First-principles data

At the r²SCAN level, Ge13Sn3 (R3m) shows an atomic volume of 25.1 Å³/atom.
At the vdW-DF3-opt2 level, W3Co2Al3 (P-62m) shows an atomic volume of 14.3 Å³/atom.
According to PET-OMAD-S (machine-learned potential), Nb3Mo2Ru (Cmmm) (+0.75% (001) biaxial strain) has an atomic volume of 16.2 Å³/atom.
According to r²SCAN, NbAu (P4/mmm) (+1% (001) biaxial strain) has an atomic volume of 17.5 Å³/atom.
At the AM05 level, Lu2Cu2SrPbS6 (Amm2) shows an atomic volume of 20.3 Å³/atom.
According to r²SCAN, MoSiC2 (R3m) has an atomic volume of 11.5 Å³/atom.
According to r²SCAN+rVV10, ordered MoTe1.75Se0.25 (Cm) has an atomic volume of 25.2 Å³/atom.
At the PBEsol level, In7N3Sb2As2 (P1) (at 2 gigapascals) shows an atomic volume of 22.4 Å³/atom.
At the PBEsol level, TaCo3 (I4/mmm) shows an atomic volume of 11.7 Å³/atom. In the lab, TaCo3 (Pm-3m) shows a volume of 12.36 Å³/atom (diffraction).
At the PBEsol+D3 level, ordered Cd0.5Zn0.5O (P3m1) shows an atomic volume of 13.8 Å³/atom.
According to r²SCAN+D3(BJ)-ATM, CH3F2NOS (P-1) (at 0.5 GPa) has an atomic volume of 10.7 Å³/atom.
According to MACE-MPA-0 (machine-learned potential), Mg2LaBiO6 (R3) has an atomic volume of 13.1 Å³/atom.
According to PBEsol, ordered In0.25Ga0.5Al0.25Sb (I-4) has an atomic volume of 30.2 Å³/atom.
At the MEAM (force field) level, isoferroplatinum (FePt3) (uniaxially strained by -0.8% along [111]) (remark: not the ground state) shows an atomic volume of 14.2 Å³/atom. Experiment gives unstrained FePt3 (Pm-3m) a volume of 14.42 Å³/atom (diffraction).
According to rVV10, ordered ZnPb2I5.5Br0.5 (Pm) has an atomic volume of 40.7 Å³/atom.
At the PBEsol level, Mn3FeZn2Al2 (Fmmm) shows an atomic volume of 12.6 Å³/atom.
According to PET-OMat-S (machine-learned potential), Ta3B4 (Immm) (uniaxially strained by +1.5% along [001]) has an atomic volume of 10.5 Å³/atom. Measurements on unstrained Ta3B4 (Immm) find a volume of 10.30 Å³/atom (diffraction).
At the PBEsol level, Fe6GaTl (P4/mmm) shows an atomic volume of 12.6 Å³/atom.
At the PET-OMAD-S (machine-learned potential) level, TiIrCu4 (F-43m) shows an atomic volume of 12.3 Å³/atom.
According to SOGGA, KBaSb (F-43m) has an atomic volume of 44.6 Å³/atom.
At the r²SCAN level, LiUFe4Sb4 (Cmmm) shows an atomic volume of 20.2 Å³/atom.
At the SevenNet-0 (machine-learned potential) level, Ti5ZnGa2 (I4/mmm) shows an atomic volume of 16.1 Å³/atom.
According to LDA, Fe2CoAlC (P4/mmm) (remark: doubtful) has an atomic volume of 9.7 Å³/atom.
At the rev-vdW-DF2 level, ordered Hf0.5Zr0.5SSe (C2/m) shows an atomic volume of 23.7 Å³/atom.